La23GdCu7AuO48 (space group Cm) / r²SCAN+U (remark: the magnetic order is undecided) / largest atomic magnetic moment: 6.89 Bohr magnetons / net magnetization: 0.07 T / energetic preference for ferromagnetism over the lowest-lying alternative ordering: 0.0 meV per magnetic atom
Sr7PtSn8O24 (space group P4mm) / r²SCANh / formation enthalpy: -2.28 eV per atom
K2Ni2Si2O7 (space group C2/m) / r²SCAN+U / net spin moment: 0.00 μ_B/atom
In5Se7 (space group R-3) / r²SCAN+rVV10 / average volume per atom: 25.5 Å³ per atom
NbVO5(100) surface (space group Pnma) / r²SCAN+rVV10 / ionisation potential from a semi-local functional: 8.68 eV / electron affinity at the semilocal level: 6.35 eV
Cd2TiO4 (space group Fd-3m) / r2SCAN / formation enthalpy: -2.14 eV per atom
KMo2(PO4)3 (space group Pbcn) / r²SCAN+U / surface oxygen vacancy formation energy: 3.42 eV
Pd5Cu2Ga (space group P4/mmm) / r2SCAN / modulus of elasticity in shear: 38 GPa / E: 106 GPa
Ba10Au3I17(015) surface (space group P2_1/m) / r²SCAN+rVV10 / E_surf: 0.37 J/m^2
Co4Pt4Cu (space group C2/m) / r2SCAN / bulk modulus K: 215 GPa
pyrochlore Lu2V2O7 / HSE06 / net spin moment: 0.18 μ_B/atom [measured: saturation moment per atom 0.169 μB (pyrochlore, 4.2 K)]
Cs2Cd3Te4 (space group Ibam) / r²SCAN+rVV10 / bulk modulus K: 20 GPa
Ba2InSbSe5 (space group Cmc2_1) / r²SCAN+rVV10 / average volume per atom: 30.0 Å³ per atom [measured: volume 29.56 Å³/atom (153 K, diffraction)]
CoNi3(0001) surface (space group P-3m1), slab: large / RPBE / DFT-RPBE adsorption energy E_ads of O: 0.48 eV
MgCdBe2Te4 (space group Pc) / r2SCAN / net spin moment: 0.00 μ_B/atom
C4N5S3 (space group P2_1/c) / HSE06 with spin-orbit coupling / ΔEg (smallest vertical gap minus band gap, HSE06 with SOC): 0.01 eV / decrease in the HSE06 bandgap on including SOC: 0.00 eV